Calculations on ScIrFeGa [#216] with RPA@PBEsol (remark: doubtful: it includes the strain energy of another functional's geometry) yield a formation energy of -0.51 eV/atom.
Calculations on ZnHg3Te4 [#38] with PBEsol yield a lowest optical phonon at the zone centre (negative if imaginary) of 15.76 cm⁻¹.
With PBEsol, we obtain for strontium monosilicide (SrSi) [#166] a volume of 29.5 Å³/atom. As measured, SrSi (Cmcm) has a volume of 27.64 Å³/atom (diffraction).
With PBEsol, we obtain for Na4GaI5 [#12] a calculated band gap of 2.87 eV.
Calculations on LaRuCo2 [#12] with r2SCAN yield a density of states within about 0.4 eV of the Fermi level of 0.770 states/eV per atom, a spin polarisation near the Fermi level of -36.30 % and a largest spin moment on one atom of 1.553 μB.
Calculations on MgZn2Te3 [#157] with r2SCAN (remark: without LO-TO splitting) yield a highest zone-center phonon of 259 cm-1.
With GFN1-xTB (tight binding), we obtain for Al4As3Sb [#25] (+0.5% (001) biaxial strain) an energy relative to the unstrained cell of 0.254 meV/atom and a mean in-plane stress, positive in tension of 0.350 GPa.
With HSE06, we obtain for HfTi2 [P6/mmm] a volume of 18.9 Å³/atom.
With r2SCAN, we obtain for ScTiZr6Cu4 [#107] ((001) in-plane biaxial strain of +2.4%, no out-of-plane cell relaxation) a density of states within about 0.4 eV of the Fermi level of 0.758 states/eV per atom, an energy relative to the unstrained cell of 15.50 meV/atom and a mean in-plane stress, positive in tension of 5.254 GPa.
Calculations on Cd4ZnSe2Te3 [#160] with r2SCAN yield an electron effective mass of 0.10 m_e.
With GFN1-xTB (tight binding), we obtain for In2Al3P4Sb [#160] ((11-20) in-plane biaxial strain of +2%, no out-of-plane cell relaxation) an energy relative to the unstrained cell of 8.594 meV/atom and a mean in-plane stress, positive in tension of 2.853 GPa.
Calculations on Ba3P2O2Se6 [P-3m1] (on the lattice of Ba3P2O2S6) with PBEsol yield a calculated smallest direct gap of 0.464 eV.